Computed values

## AuCuSn2 in P-3m1, +1.5% [0001] uniaxial strain
optB88-vdW results
calculated bandgap: 0.0 eV

## Au3Sn2Cu2Al2 in P3m1
DFT-PBEsol results
calculated bandgap: 0.0 eV

## GeSi3O8 in P2/m, under biaxial strain of +2% in the (001) plane
HSE06@PBE results
calculated bandgap: 5.1 eV

## wurtzite GaP in P63mc
HSE06@PBE results
calculated bandgap: 2.2 eV
experimental value: GaP (P63mc): band gap 2.19 eV (nanostructure, film, 10 K, photoluminescence excitation)

## cubic SrHfO3 in Pm-3m, at 4 GPa
rSCAN results
calculated bandgap: 4.4 eV
experimental value: SrHfO3 (cubic perovskite, Pm-3m) at ambient pressure: band gap 6.1 eV

## TiSnS4 in P-3m1
hybrid DFT (HSE06) results
calculated bandgap: 1.1 eV

## NaLiTa2O6 in R3
RPBE results
calculated bandgap: 3.5 eV

## Sc2O3 (scandia) in Pbcn
HSE06+D3(BJ)-ATM results
calculated bandgap: 5.4 eV
experimental value: Sc2O3 (Ia-3): band gap 6.0 eV (approximate)

## Hf2S3Se in P3m1, under biaxial strain of +1.5% in the (0001) plane
rev-vdW-DF2 results
calculated bandgap: 0.7 eV

## FeSi-type RuGe
DFT-PBEsol results
remark: doubtful: the gap is so narrow that the bands may be crossed or inverted
calculated bandgap: 0.1 eV
experimental value: band gap 0.15 eV (B20 cubic, ceramic, electrical resistivity)

## Hg5S4Se in I-4m2
SCAN results
calculated bandgap: 0.0 eV

## InTaO4 (indium tantalate) in Cmmm, under biaxial strain of -2% in the (100) plane
PBE0@PBE results
calculated bandgap: 5.0 eV